cubic CdNaCs2F6 (No. 225), (001) biaxial strain, ε∥ = +3.6%, ε⊥ = 0 by DFT-HSE06 (remark: without LO-TO splitting) => highest zone-center phonon 437 cm-1
SrPt3Ga2 (P6/mmm) by DFT-PBEsol (remark: without LO-TO splitting) => highest zone-center phonon 243 cm-1
tetragonal ZnRuTi2 (No. 123), uniaxial strain ∥ [001]: -2% by DFT-HSE06 (remark: without LO-TO splitting) => highest zone-center phonon 325 cm-1
orthorhombic MoW2TaAs4 (No. 25) by DFT-PBEsol (remark: without LO-TO splitting) => highest zone-center phonon 283 cm-1
cubic ordered Sc3Al0.5Ga0.5N (No. 225) by DFT-PBEsol (remark: without LO-TO splitting) => highest zone-center phonon 528 cm-1
tetragonal ordered W0.5Mo0.5Pt2 (No. 123), uniaxial strain ∥ [001]: +1.6% by SevenNet-l3i5 (machine-learned potential) (remark: without LO-TO splitting) => highest zone-center phonon 209 cm-1
PtPdAgIn (Pmmm) by DFT-HSE06 (remark: without LO-TO splitting) => highest zone-center phonon 186 cm-1
rhombohedral As2S2Se (No. 166), at the lattice parameters of Sb2S2Se by rVV10 (remark: without LO-TO splitting) => highest zone-center phonon 238 cm-1
monoclinic NiCo3Rh2 (No. 12) by DFT-r2SCAN (remark: without LO-TO splitting) => highest zone-center phonon 277 cm-1
hexagonal MoTiCAs (No. 186) by PET-MAD-S 1.6 (machine-learned potential) (remark: without LO-TO splitting) => highest zone-center phonon 567 cm-1
MgCu2SbS4 (I-42m) by DFT-PBEsol (remark: without LO-TO splitting) => highest zone-center phonon 344 cm-1
BaCdIn3 (I-4m2) by MACE-MPA-0 (machine-learned potential) (remark: without LO-TO splitting) => highest zone-center phonon 144 cm-1
orthorhombic barium disulfide (No. 71), +2.4% isotropic strain within the (010) plane by DFT-r2SCAN (remark: without LO-TO splitting) => highest zone-center phonon 490 cm-1 [observed: BaS2 (C2/c): highest zone-centre phonon 474 cm⁻¹ (nanostructure, Raman)]
Cr6O (P-31m) by DFT-PBEsol (remark: without LO-TO splitting) => highest zone-center phonon 584 cm-1
rhombohedral ordered HfAs0.5P0.5 (No. 160) by DFT-PBEsol (remark: without LO-TO splitting) => highest zone-center phonon 386 cm-1
rhombohedral VZnN2 (No. 166) by DFT-PBEsol (remark: without LO-TO splitting) => highest zone-center phonon 661 cm-1